First-principles data

magnesium dicarbide (MgC2) in P42/mnm
functional: LDA
volume: 12 Å³/atom

γ-magnesium dihydride, relaxed from Pca21
functional: r2SCAN
volume: 10 Å³/atom
lab value: MgH2 (P42/mnm): volume = 10.27 Å³/atom (diffraction)

Cs2AgAs in Cmcm, +1.5% biaxial strain parallel to (001)
functional: r²SCAN+D4
volume: 37 Å³/atom

Pb5S2Se2Te in R3m, uniaxial strain ε = -1% along [0001]
functional: PBEsol
volume: 28 Å³/atom

AgZn2InO4 in I-42m
functional: r²SCANh
volume: 14 Å³/atom

YAgNi in Imma
functional: r²SCAN+rVV10
volume: 18 Å³/atom

CaAu2Si2 in I4/mmm
functional: HSEsol
volume: 18 Å³/atom
lab value: volume = 18.70 Å³/atom (diffraction)

chalcopyrite ZnSiSb2
functional: PBEsol
volume: 27 Å³/atom

Sc2CuAgSe4 in Cm
functional: vdW-DF
volume: 25 Å³/atom

Hf4Ta4SiGe3 in Amm2
functional: HSE03
volume: 18 Å³/atom

Sc2Ni2GeSi in P-6m2
functional: r2SCAN
volume: 15 Å³/atom

Ba2Sc2Si2O in I4/mmm
functional: SevenNet-l3i5 (machine-learned potential)
volume: 25 Å³/atom